Simulation summary

Q: What does GGA-PBE give for monoclinic W7Ta (space group C2/m)?
A: The average distance from the Ta site to its 8 nearest neighbors is 2.776 Å.

Q: What does LDA give for monoclinic arsenic selenide (space group C2/m)?
A: The computed E_g is 0.31 eV.
In experiments on As2Se3 (amorphous), the optical gap is 1.7 eV (optical absorption edge).

Task: estimate the GGA-PBEsol result for cubic Li2HgSn (space group F-43m) (remark: without LO-TO splitting).
Answer: ω_max(Γ) 286 cm^-1

Q: What does GGA-PBE give for 18R-ZnS (space group R3m)?
A: The V/N is 20.2 Å3/atom.
As measured, ZnS (16-layer polytype, P63mc) has a volume of 19.78 Å³/atom (diffraction).

Task: estimate the rev-vdW-DF2 result for monoclinic ordered W0.5Mo0.5Se1.75Te0.25 (space group Pm) (-1.5% (100) biaxial strain).
Answer: cell length a 6.950 Å, unit cell dimension b 3.284 Å, lattice parameter c 11.37 Å, ρ 8.237 g/cc, nearest-neighbor distance averaged over all atoms 2.547 Å and minimum first-shell coordination distance d_min of Te 2.706 Å

Task: estimate the PET-MAD-S 1.6 (machine-learned potential) result for trigonal ordered In0.5Al0.5N (space group P3m1) (-2% (10-10) biaxial strain).
Answer: V/N 12.6 Å3/atom

Task: estimate the non-SCC DFTB (tight binding) result for wurtzite silicon carbide (-1% [0001] uniaxial strain).
Answer: V/N 10.5 Å3/atom
In the lab, unstrained SiC (P63mc) shows a volume of 10.34 Å³/atom (diffraction).

Q: What does GGA-PBE give for ferroelectric LiNbO3 (space group R3c)?
A: The formation energy per atom is -2.62 eV per atom.
Experimentally, it has a formation enthalpy of -1365.2 kJ/mol (hexagonal, 298 K).

Q: What does GGA-PBE give for Pb7S6Se (space group R3m)?
A: The ρ is 5.696 g/cc, the nearest-neighbor distance averaged over all atoms is 2.793 Å, the cell length a is 4.215 Å, the lattice parameter c is 97.86 Å and the average distance from the Pb site to its 4 nearest neighbors is 2.917 Å.

Q: What does GGA-PBE give for monoclinic ordered Ba0.5Ca0.5Mg2Sb2 (space group P2/m)?
A: The hole effective mass (harmonic mean over directions) is 0.235 mₑ.

Q: What does r²SCAN give for tetragonal Fe5Co2Pt2Ni (space group P4/mmm)?
A: The density of electronic states g(E) within roughly 0.2 eV on either side of the Fermi level is 0.591 states/eV per atom, the spin polarization ratio near the Fermi energy is -55.05 % and the highest spin magnetic moment among all atomic sites is 3.078 μB.

Task: estimate the WC result for trigonal GeSi3C3Sn (space group P3m1) (4 GPa).
Answer: density of electronic states g(E) within roughly 0.4 eV on either side of the Fermi level 0.163 states/eV per atom

Task: estimate the vdW-DF-cx result for orthorhombic GaB2N3 (space group Fmm2).
Answer: computed lowest direct bandgap 3.558 eV

Task: estimate the GGA-PBE result for rhombohedral SrPbS3 (space group R3m).
Answer: density of electronic states g(E) within roughly 0.2 eV on either side of the Fermi level 0.273 states/eV per atom

Task: estimate the GGA-PBE result for trigonal zinc silicon nitride (space group P3m1) (+0.75% (0001) biaxial strain).
Answer: V/N 10.9 Å3/atom

Q: What does SevenNet-l3i5 (machine-learned potential) give for monoclinic ordered W0.875Mo0.125 (space group C2/m) (+1.6% [010] uniaxial strain)?
A: The V/N is 16.2 Å3/atom.

Task: estimate the GGA-PBEsol result for ReMnPt4Ga2 (space group R-3m) (at 1.5 GPa) (remark: doubtful: the cell may not be fully relaxed).
Answer: cell length a 4.305 Å, lattice parameter c 21.91 Å, ρ 16.45 g/cc, nearest-neighbor distance averaged over all atoms 2.575 Å, minimum first-shell coordination distance d_min of Ga 2.545 Å and maximum first-shell Ga–neighbour separation r_max 3.166 Å

Q: What does GGA-PBE give for PdRu5GeSi5 (space group P4mm)?
A: The density of electronic states g(E) within roughly 0.4 eV on either side of the Fermi level is 0.556 states/eV per atom.

Task: estimate the GGA-PBE result for ZrTiO4 (space group I-4m2).
Answer: minimum optical phonon frequency ω_min at the Γ point (imaginary modes negative) -168.5 cm^-1 and mean high-frequency relative permittivity 5.591

Q: What does LDA give for NaCl-type cesium fluoride (1 GPa)?
A: The average electron effective mass is 1.13 mₑ.

Task: estimate the PET-OMat-S (machine-learned potential) result for cubic SrVO3 (space group Pm-3m).
Answer: bulk modulus K 163 GPa

Q: What does PET-OMAD-S+D3(BJ) (machine-learned potential) give for orthorhombic Cd3Se2Te (space group Cmc21)?
A: The minimum optical phonon frequency ω_min at the Γ point (imaginary modes negative) is 25.83 cm^-1.

Q: What does GGA-PBE give for tetragonal Co4Al3Fe (space group P4/mmm)?
A: The V/N is 11.7 Å3/atom.

Task: estimate the SevenNet-0 (machine-learned potential) result for trigonal ordered Al0.5Ga0.5N (space group P3m1).
Answer: formation energy per atom -0.99 eV per atom

Q: What does r²SCAN+D3(BJ) give for monoclinic titanium(IV) chloride (space group P2/c) (remark: doubtful)?
A: The average electron effective mass is 4.15 mₑ.

Q: What does MACE-MPA-0 (machine-learned potential) give for LaRu2Zn (space group P63/mmc)?
A: The minimum optical phonon frequency ω_min at the Γ point (imaginary modes negative) is 28.34 cm^-1.

Q: What does PET-MAD-S 1.6 (machine-learned potential) give for half-Heusler TiPdSn (space group F-43m)?
A: The V/N is 19.6 Å3/atom.

Task: estimate the PBE+D3(BJ) result for trigonal HfSSe (space group P3m1).
Answer: bulk modulus K 38 GPa

Task: estimate the GGA-PBE result for monoclinic CsLaAl2As2 (space group Pm).
Answer: hole effective mass (harmonic mean over directions) 0.360 mₑ

Task: estimate the GGA-PBE result for rhombohedral Sc2InHf2N5 (space group R-3m) (3 GPa).
Answer: change in cell volume -2.018 %

Q: What does HSE06@PBE give for tetragonal ordered PbS0.5Se0.5 (space group P4/mmm)?
A: The computed lowest direct bandgap is 0.468 eV.
Measurements on PbS0.5Se0.5 (alloy, Fm-3m) find a band gap of 0.33 eV (300 K).

Q: What does PBE+D3(BJ) give for rhombohedral In2SbBi (space group R3m) (-0.8% (0001) biaxial strain)?
A: The computed E_g is 0.00 eV.